Calculated properties

Q: What does DFT (PBE) give for WMoAl10 intermetallic [No. 149] (at 16 GPa)?
A: The N(E) within ~0.4 eV of EF is 0.173 states/eV per atom.

Q: What does r2SCAN+rVV10 give for L10 PdFe (antiferromagnetic order between adjacent (100) planes)?
A: The N(E) within ~0.4 eV of EF is 0.787 states/eV per atom and the highest spin magnetic moment among all atomic sites is 3.238 μB.
In the lab, PdFe (P4/mmm) shows an ordered moment of 3.01 μB (for Fe, extrapolated from room temperature to 0 K, by neutron diffraction).

Q: What does DFT (PBEsol) give for K4Sb3 (potassium antimonide) [No. 63]?
A: The N(E) within ~0.4 eV of EF is 0.342 states/eV per atom.

Task: estimate the revPBE result for Ta3Ru8Al [R3m].
Answer: N(E) within ~0.4 eV of EF 1.083 states/eV per atom

Task: estimate the rev-vdW-DF2 result for NiO (nickel oxide) [No. 129].
Answer: N(E) within ~0.4 eV of EF 0.861 states/eV per atom and highest Γ-point phonon frequency of the simulation cell 608.0 cm⁻¹

Task: estimate the DFT (PBEsol) result for skutterudite FeSb3 (cell parameters taken from RhSb3).
Answer: N(E) within ~0.4 eV of EF 0.756 states/eV per atom, spin polarization near the Fermi level -67.10 %, GH 43.82 GPa, Young's modulus E in the Hill approximation 107.6 GPa, single-crystal elastic constant C11 146.5 GPa and single-crystal elastic constant C12 25.51 GPa

Q: What does r2SCAN meta-GGA give for Si6C4SnGe [No. 1] (-0.5% (001) biaxial strain)?
A: The N(E) within ~0.4 eV of EF is 0.183 states/eV per atom, the energy difference ΔE with respect to the unstrained lattice is 0.566 meV/atom and the direction-averaged in-plane stress σip (positive for tension) is -1.299 GPa.

Q: What does DFT (PBE) give for Hf3Nb3CrN7 (hafnium niobium chromium nitride) [No. 8] (+0.75% (010) biaxial strain)?
A: The N(E) within ~0.4 eV of EF is 0.332 states/eV per atom.

Task: estimate the DFT-LDA result for TaTiO4 (tantalum titanium oxide) [No. 113] (cell parameters taken from TaNbO4) (remark: doubtful).
Answer: N(E) within ~0.4 eV of EF 0.463 states/eV per atom

Q: What does DFT (PBEsol) give for HfVO4 (hafnium vanadium oxide) [No. 14] (remark: doubtful: the average over energy may be far from the value at the Fermi level itself, and can even change the other way)?
A: The N(E) within ~0.4 eV of EF is 0.420 states/eV per atom.

Q: What does DFT (PBEsol) give for CoAu3Cu2Sn6 intermetallic [No. 164]?
A: The N(E) within ~0.4 eV of EF is 0.444 states/eV per atom.

Task: estimate the DFT-LDA result for NbMo3S8 (niobium molybdenum sulfide) [No. 187] (remark: doubtful).
Answer: N(E) within ~0.4 eV of EF 0.188 states/eV per atom

Q: What does DFT (PBE) give for Ga3N2P [No. 156] (-3% (0001) biaxial strain)?
A: The N(E) within ~0.4 eV of EF is 0.085 states/eV per atom, the energy difference ΔE with respect to the unstrained lattice is 22.78 meV/atom and the direction-averaged in-plane stress σip (positive for tension) is -8.300 GPa.

Task: estimate the GFN1-xTB (tight binding) result for WMo2ReS8 (tungsten molybdenum rhenium sulfide) [No. 25] (under uniaxial strain of -1.5% in the [001] direction) (remark: doubtful: the average over energy may be far from the value at the Fermi level itself, and can even change the other way).
Answer: N(E) within ~0.4 eV of EF 0.234 states/eV per atom

Q: What does DFT (PBEsol) give for InPd2Ni2Au2Ge [No. 156] (at 6 GPa) (remark: doubtful)?
A: The N(E) within ~0.4 eV of EF is 0.751 states/eV per atom.

Q: What does DFT (PBEsol) give for NbTi2SnO8 [Imm2] (remark: doubtful)?
A: The N(E) within ~0.4 eV of EF is 0.317 states/eV per atom.

Q: What does DFT (PBEsol) give for LiMnSeTe [Cm] (-3% uniaxial strain along [100])?
A: The N(E) within ~0.4 eV of EF is 0.289 states/eV per atom, the highest spin magnetic moment among all atomic sites is 3.859 μB and the uniaxial tensile stress (negative in compression) is -1.046 GPa.

Task: estimate the vdW-DF2 result for TiRu2IrO8 (titanium ruthenium iridium oxide) [No. 10] (under uniaxial strain of +1.6% in the [100] direction).
Answer: N(E) within ~0.4 eV of EF 0.629 states/eV per atom, energy difference ΔE with respect to the unstrained lattice 0.853 meV/atom and uniaxial tensile stress (negative in compression) 1.513 GPa

Q: What does rSCAN give for RuCo3PtSi10 (ruthenium cobalt platinum silicide) [No. 44]?
A: The N(E) within ~0.4 eV of EF is 0.353 states/eV per atom.

Task: estimate the r2SCAN meta-GGA result for Li9Sn4 intermetallic [No. 194].
Answer: N(E) within ~0.4 eV of EF 0.218 states/eV per atom

Task: estimate the DFT (PBE) result for HfZr4V2N7 (hafnium zirconium vanadium nitride) [No. 8].
Answer: N(E) within ~0.4 eV of EF 0.415 states/eV per atom

Q: What does DFT (PBEsol) give for HfTi3Si8 (hafnium titanium silicide) [No. 44]?
A: The N(E) within ~0.4 eV of EF is 0.291 states/eV per atom.

Task: estimate the PW91 result for Si8C5Ge3 [No. 6] (at 5 GPa).
Answer: N(E) within ~0.4 eV of EF 0.180 states/eV per atom

Task: estimate the DFT (PBEsol) result for AuAg9In2 intermetallic [No. 65] (under uniaxial strain of +0.8% in the [100] direction).
Answer: N(E) within ~0.4 eV of EF 0.292 states/eV per atom and uniaxial tensile stress (negative in compression) 0.914 GPa

Task: estimate the WC result for Fe2CoCu [I4/mmm].
Answer: N(E) within ~0.4 eV of EF 0.837 states/eV per atom, spin polarization near the Fermi level -25.84 % and highest spin magnetic moment among all atomic sites 2.545 μB

Q: What does rev-vdW-DF2 give for FeI2 (iron iodide) [No. 164] (uniaxial strain ∥ [11-20]: +2%, transverse dimensions constant)?
A: The N(E) within ~0.4 eV of EF is 1.053 states/eV per atom, the highest spin magnetic moment among all atomic sites is 3.348 μB, the energy difference ΔE with respect to the unstrained lattice is 2.190 meV/atom and the uniaxial tensile stress (negative in compression) is 1.060 GPa.
As measured, unstrained FeI2 (P-3m1) has an ordered moment of 3.7 μB (for Fe).

Task: estimate the DFT (PBE) result for SnSi2 (tin silicide) [No. 12] (under uniaxial strain of +1% in the [001] direction).
Answer: N(E) within ~0.4 eV of EF 0.158 states/eV per atom, energy difference ΔE with respect to the unstrained lattice 0.629 meV/atom and uniaxial tensile stress (negative in compression) 0.830 GPa

Q: What does DFT (PBE) give for Y5Ni2Bi intermetallic [No. 140] (remark: doubtful: the average over energy may be far from the value at the Fermi level itself, and can even change the other way)?
A: The N(E) within ~0.4 eV of EF is 1.028 states/eV per atom.

Task: estimate the DFT (PBEsol) result for PtNi6CuAl8 [Pmmm].
Answer: N(E) within ~0.4 eV of EF 0.347 states/eV per atom

Task: estimate the rVV10 result for orthorhombic WTe2.
Answer: N(E) within ~0.4 eV of EF 0.282 states/eV per atom

Q: What does DFT (PBEsol) give for RuCo2NiSi8 [Cmmm] (+2% biaxial strain in the (001) plane)?
A: The N(E) within ~0.4 eV of EF is 0.349 states/eV per atom, the energy difference ΔE with respect to the unstrained lattice is 7.319 meV/atom and the direction-averaged in-plane stress σip (positive for tension) is 4.331 GPa.

Task: estimate the r2SCAN meta-GGA result for CdFeSTe [Pmmm].
Answer: N(E) within ~0.4 eV of EF 0.635 states/eV per atom and highest spin magnetic moment among all atomic sites 3.264 μB